First-principles data

cubic MgAg2Cd (Fm-3m, #225) was studied in DFT-LDA, where its atomic volume equals 17.2 Å^3/atom. In the lab, it shows a volume of 18.29 Å³/atom (diffraction). Within DFT-LDA, 3R-MoSSe (R3m) is found to have an atomic volume of 18.0 Å^3/atom. tetragonal Cu2ICl (P-4m2, #115) was studied in DFT-LDA, where its atomic volume equals 21.2 Å^3/atom. Within DFT (PBEsol), tetragonal GaAlP2 (P-4m2, #115) is found to have an atomic volume of 20.3 Å^3/atom. Within DFT-LDA, orthorhombic MgCdZn2O4 (Amm2, #38) is found to have an atomic volume of 13.1 Å^3/atom. SnSi3 (P3m1) was studied in DFT-LDA, where its atomic volume equals 22.8 Å^3/atom. Within DFT (PBEsol), CuAu-ordered AlGaAs2 (P-4m2) is found to have an atomic volume of 23.0 Å^3/atom. trigonal TlAlPAs (P3m1, #156) was studied in r2SCAN meta-GGA, where its atomic volume equals 25.0 Å^3/atom. Within MACE-MPA-0 (machine-learned potential), FeCo3PtNi3 (P4mm) is found to have an atomic volume of 11.8 Å^3/atom. Ga3PAs2 (P63mc) was studied in DFT (PBEsol), where its atomic volume equals 21.8 Å^3/atom. cubic CaF2 was studied in DFT (PBEsol), where its atomic volume equals 13.3 Å^3/atom. Experiment gives it a volume of 13.58 Å³/atom (diffraction). Within DFT (PBEsol), Ni2Au3Al3 (P4mm) is found to have an atomic volume of 14.4 Å^3/atom. AgPt (P4/mmm) was studied in DFT-LDA, where its atomic volume equals 15.3 Å^3/atom. Within PET-OMAD-S (machine-learned potential), tetragonal InAgTe2 (P-42_1m, #113) is found to have an atomic volume of 27.9 Å^3/atom. In experiments on InAgTe2 (I-42d), the volume is 33.02 Å³/atom (diffraction). Within PET-OMat-S (machine-learned potential), trigonal Cd2SeTe (P3m1, #156) is found to have an atomic volume of 33.1 Å^3/atom. Within DFT (PBE), Lu2Si2O7 (C2/m) is found to have an atomic volume of 12.9 Å^3/atom. Experimentally, it has a volume of 12.51 Å³/atom (293 K, diffraction). Within DFT (PBEsol), monoclinic Ga2Al2P3Cl3 (C2, #5) is found to have an atomic volume of 19.9 Å^3/atom. CsCd4As3 (C2/m) was studied in PET-OMAD-S (machine-learned potential), where its atomic volume equals 27.4 Å^3/atom. Experimentally, CsCd4As3 (P4/mmm) has a volume of 27.29 Å³/atom (200 K, diffraction). Within DFT (PBEsol), monoclinic Ga3AlN4 (Cm, #8) is found to have an atomic volume of 11.3 Å^3/atom. Within EAM (force field), TiW (Cmmm) is found to have an atomic volume of 16.8 Å^3/atom. Within DFT-LDA, tetragonal NbV4Si3 (I4/mcm, #140) is found to have an atomic volume of 13.2 Å^3/atom. Within PBE+D3(BJ), InGaTeS (R3m) is found to have an atomic volume of 27.8 Å^3/atom. hexagonal delafossite CuScO2 was studied in DFT (PBE), where its atomic volume equals 13.1 Å^3/atom. As measured, it has a volume of 12.78 Å³/atom (11 K, diffraction). monoclinic HfSiO4 (P2_1/m, #11) was studied in DFT (PBEsol), where its atomic volume equals 10.5 Å^3/atom. Measurements on HfSiO4 (I41/amd) find a volume of 10.73 Å³/atom (diffraction). Within MACE-MPA-0 (machine-learned potential), NiRu3GeSi (Pmn21) is found to have an atomic volume of 13.0 Å^3/atom. orthorhombic tridymite (SiO2) (C222_1, #20) was studied in MACE-MPA-0 (machine-learned potential), where its atomic volume equals 15.8 Å^3/atom. In experiments on SiO2 (C2221), the volume is 15.08 Å³/atom (diffraction). Yb4S3O (Pm-3m) was studied in MACE-MPA-0 (machine-learned potential), where its atomic volume equals 20.4 Å^3/atom. α-Bi was studied in DFT (PBEsol), where its atomic volume equals 34.4 Å^3/atom. Measurements on Bi (R-3m) find a volume of 35.38 Å³/atom (diffraction). matlockite-type BaFCl was studied in DFT (PBE), where its atomic volume equals 24.2 Å^3/atom. Experimentally, BaFCl (P4/nmm) has a volume of 23.56 Å³/atom (diffraction). Al6As2PSb3 (P31m) was studied in SCAN, where its atomic volume equals 25.5 Å^3/atom. orthorhombic AlGa3As2N2 (Fmm2, #42) was studied in DFT (PBEsol), where its atomic volume equals 16.2 Å^3/atom. tetragonal Mg4SiGe (P4/mmm, #123) was studied in r2SCAN meta-GGA, where its atomic volume equals 21.3 Å^3/atom.